First-principles data

| Crystal | Symmetry | Case | Functional | Remark | Result | experimental value |
|---|---|---|---|---|---|---|
| orthorhombic C1 N1 Nb1 Ru1 | Amm2, No. 38 | on the lattice of RuMoCN | GGA-PBEsol | doubtful: the average over energy may be far from the value at the Fermi level itself, and can even change the other way | DOS within ~0.2 eV of E_F 0.467 states/eV per atom | - |
| Mg2CuAlSe4 | I-42m | -3% biaxial strain in the (100) plane | GGA-PBEsol | - | total energy per atom referenced to zero strain 7.987 meV per atom; average in-plane stress (σ_xx + σ_yy)/2 (tensile > 0) -1.840 GPa | - |
| LiCdIrH6 | F-43m | - | r²SCAN | - | hole effective mass (harmonic mean over directions) 0.783 m_0 | - |
| tetragonal Ag2 Al1 Sn1 | P4/mmm, No. 123 | - | HISS | doubtful | average band velocity magnitude at E_F 12.51 10⁵ m/s | - |
| monoclinic As1 P1 Zn1 | C2, No. 5 | - | HSE | - | highest Gamma-point phonon wavenumber of the calculated cell 395.0 cm^-1 | - |
| zircon (ZrSiO₄) | - | +4.5% biaxial strain in the (110) plane | GGA-PBEsol | - | static relative permittivity 15 | unstrained ZrSiO4 (zircon, I41/amd): static permittivity 12.5 |
| tetragonal Cd4 Hg1 Se1 Te4 | I4̄, No. 82 | - | TM | doubtful: it includes the strain energy of another functional's geometry | ΔH_f -0.3 eV per atom | - |
| Al2NP | Pmn21 | on the lattice of Ga2NP | r²SCAN | - | calculated minimum direct band gap 0.634 eV | - |
| chalcopyrite ZnGeP₂ | - | - | HSE | - | ΔH_f -0.3 eV per atom | formation enthalpy -96.7 kJ/mol |
| tetragonal Hf1 Pb1 Zr1 | P4/nmm, No. 129 | - | HSE | - | DOS within ~0.2 eV of E_F 0.598 states/eV per atom | - |
| cubic Cl6 Cs2 Ge1 | Fm3̄m, No. 225 | - | DFT-LDA | - | orientationally averaged electronic relative permittivity ε_r,∞ 2.945; direction-averaged n(0) 1.716; linear birefringence (e-ray index minus o-ray index) 0.000 | refractive index 1.68 (I1_1, at 589 nm) |
| trigonal C5 Hf1 Si2 W2 | P3m1, No. 156 | - | GGA-PBEsol | - | volume per atom 12 Å3/atom | - |
| HgSe | P3221 | -2.25% uniaxial strain along [1-100], other dimensions held | SevenNet-l3i5 (machine-learned potential) | without LO-TO splitting | maximum zone-center phonon frequency (no LO-TO splitting) 214 cm^-1 | unstrained HgSe (F-43m): highest zone-centre phonon 133 cm⁻¹ (90 K, Raman scattering) |
| monoclinic Ga1 La1 Se2 | P2₁, No. 4 | +2% biaxial strain in the (001) plane | HSE | without LO-TO splitting | maximum zone-center phonon frequency (no LO-TO splitting) 224 cm^-1 | - |
| orthorhombic Ba1 S1 Se3 Sr3 | Pmmm, No. 47 | - | r²SCAN | - | static relative permittivity 12 | - |
| SiO2 | P6322 | +0.8% uniaxial strain along [0001] | non-SCC DFTB (tight binding) | without LO-TO splitting | maximum zone-center phonon frequency (no LO-TO splitting) 1225 cm^-1 | unstrained SiO2 (rutile (stishovite), P42/mnm): highest zone-centre phonon 967 cm⁻¹ (Raman scattering) |
| tetragonal Co8 Ni1 Rh1 | P4/m, No. 83 | - | PBEsol+SOC | doubtful: it includes the strain energy of another functional's geometry | excess enthalpy over a mechanical mixture of I4/m RhCo₄ and I4/m NiCo₄ 3.136 meV per atom | - |
| tetragonal O2 S1 | P4₂/mbc, No. 135 | - | HSE06+D3(BJ) | - | calculated minimum direct band gap 6.114 eV | - |
| Li2NaInCl6 | R3 | - | r²SCAN | - | minimum optical phonon frequency ω_min at the Γ point (imaginary modes negative) 88.66 cm^-1; orientationally averaged electronic relative permittivity ε_r,∞ 2.887; direction-averaged n(0) 1.699; linear birefringence (e-ray index minus o-ray index) -0.007 | - |
| trigonal O1 Sc6 | P3̄1m, No. 162 | at 0.5 GPa | GGA-PBEsol | - | volume per atom 20 Å3/atom | - |
| cubic F6 Fe1 Ta1 | Fm3̄m, No. 225 | - | r²SCAN+rVV10 | - | volume per atom 16 Å3/atom | - |
| monoclinic Li1 Lu2 O6 Ru1 | P2₁/c, No. 14 | -1.6% uniaxial strain along [010] | r²SCAN | - | magnetic moment per atom 0.3 μB per atom | - |
| LiInSnTe3Se | P1 | - | GGA-PBEsol | - | average electron effective mass 0.46 m_0 | - |
| tetragonal Nb1 O1 | P4/nmm, No. 129 | - | optPBE-vdW | - | DOS within ~0.2 eV of E_F 0.759 states/eV per atom; average band velocity magnitude at E_F 3.209 10⁵ m/s | - |
| monoclinic Ba1 N2 Sr4 Te2 | C2/m, No. 12 | - | r²SCAN | - | average electron effective mass 0.68 m_0 | - |
| rhombohedral Mg1 O3 Si1 | R32, No. 155 | at 6 GPa | DD-RSH-CAM | - | calculated minimum direct band gap 9.768 eV | Mg1 O3 Si1 (enstatite, Pbca) at ambient pressure: band gap 8.8 eV (300 K, normal-incidence specular reflectance) |
| Ir4PdAuZn6 | I4/mmm | +1% uniaxial strain along [001] | r²SCAN | - | volume per atom 14 Å3/atom | - |
| RuTiAl | I4mm | - | r²SCAN | - | DOS within ~0.2 eV of E_F 0.359 states/eV per atom; average band velocity magnitude at E_F 2.797 10⁵ m/s; spin polarisation of the electronic states near the Fermi level 36.05 %; maximum local spin moment 0.633 μB | - |
| GeSi5C2 | Pmm2 | - | HSE | - | ΔH_f 0.2 eV per atom | - |
| Sr2CrNbO6 | C2/m | +2% uniaxial strain along [010] | GGA-PBEsol | not the ground state | maximum local spin moment 2.343 μB; total energy per atom referenced to zero strain 3.655 meV per atom; axial stress under uniaxial loading (tensile positive) 4.878 GPa | - |
| cubic Al1 O3 Sr1 | Pm3̄m, No. 221 | +3% shear strain between [110] and [001] | HSE | - | minimum optical phonon frequency ω_min at the Γ point (imaginary modes negative) 190.1 cm^-1 | - |
| tetragonal P1 Si1 | I4mm, No. 107 | - | r²SCAN+rVV10 | - | DOS within ~0.2 eV of E_F 0.179 states/eV per atom; average band velocity magnitude at E_F 15.54 10⁵ m/s; unscreened plasma energy averaged over polarisation directions 8.370 eV; bare in-plane plasma frequency ω_p,ab 9.981 eV; bare c-axis plasma frequency ω_p,c 3.310 eV; direction-averaged ρλ 10.81 10⁻¹⁶ Ω m² | - |